Calculated properties

TeO2 (I-42d) by DFT-HSE06 -> calculated minimum vertical gap between the valence and conduction bands 3.31 eV; vs observed: TeO2 (alpha-TeO2 (paratellurite), P41212): smallest direct gap 3.79 eV (powder, diffuse reflectance spectroscopy)
Fe<sub>7</sub>O<sub>12</sub>H<sub>4</sub> (Cm, No. 8) by r2SCAN+U+rVV10 -> crystallographic density D<sub>x</sub> 4.05 g cm⁻³
Fe<sub>7</sub>WC (001) (I-4m2, No. 119) by DFT-r2SCAN -> surface energy per unit area 2.66 J m⁻²
AlCoNa<sub>2</sub>O<sub>4</sub> (R-3m, No. 166) by DFT-r2SCAN -> cell volume per atom 9.3 Å^3/atom